Calculated properties

Calculations on CaMgIn2 (space group Fm-3m) with r2SCAN (remark: without LO-TO splitting) yield a highest Γ-point phonon frequency of 183 cm^-1.
Calculations on NaHSe (space group R3m) with MACE-MPA-0 (machine-learned potential) yield a formation enthalpy of -0.63 eV atom⁻¹. As measured, NaHSe (II, R-3m) has a formation enthalpy of -27.8 kcal/mol.
With HSE06, we obtain for Sn2PtS6 (space group P-3m1) a theoretical Eg^dir of 2.376 eV.
With rVV10, we obtain for InSb3SeTe5 (space group R3m) a DOS near EF (about ±0.2 eV) of 0.047 states/eV per atom.
With RS-DDH, we obtain for Cs2Cd2SSe2 (space group C2/m) (at the lattice parameters of Rb2Cd2SSe2) a theoretical Eg^dir of 2.974 eV.
With PBEsol, we obtain for Hf3CN2 (space group P-62m) (at the lattice parameters of Nb3CN2) an electron-phonon resistivity at 300 K of 39.8 μΩ·cm.
Calculations on AlN (space group P42/mnm) (-2% (110) biaxial strain) with PET-MAD-S 1.6+D3(BJ) (machine-learned potential) yield an isotropic average of the lattice thermal conductivity tensor at 300 K of 239.7 W/(m·K), a lattice thermal conductivity perpendicular to the c axis at 300 K of 205.9 W/(m·K), a lattice thermal conductivity parallel to c (300 K) of 307.4 W/(m·K) and a Tr(κL)/3 at 300 K with zero isotopic mass variance of 240.0 W/(m·K). In the lab, AlN (phase not stated) shows a thermal conductivity of 173.2 W/(m K) (ceramic, sintered at 5 GPa, then annealed at 5 GPa, 970 C, 2 h; contains grain-boundary phase; density 3.318 g/cm3). In the lab, unstrained AlN (P63mc) shows a thermal conductivity of 285 W/(m K) (295 K). In the lab, unstrained AlN (wurtzite, P63mc) shows a thermal conductivity of 2.85 W/(cm K) (300 K, highest measured value).
Calculations on ordered Sn0.25Ge0.125Si0.625 (space group Cmm2) with PBEsol yield a min. optical phonon freq. at Γ (imag. as negative) of 61.31 cm^-1, an isotropic average of the lattice thermal conductivity tensor at 300 K of 29.50 W/(m·K) and a Tr(κL)/3 at 300 K with zero isotopic mass variance of 33.15 W/(m·K).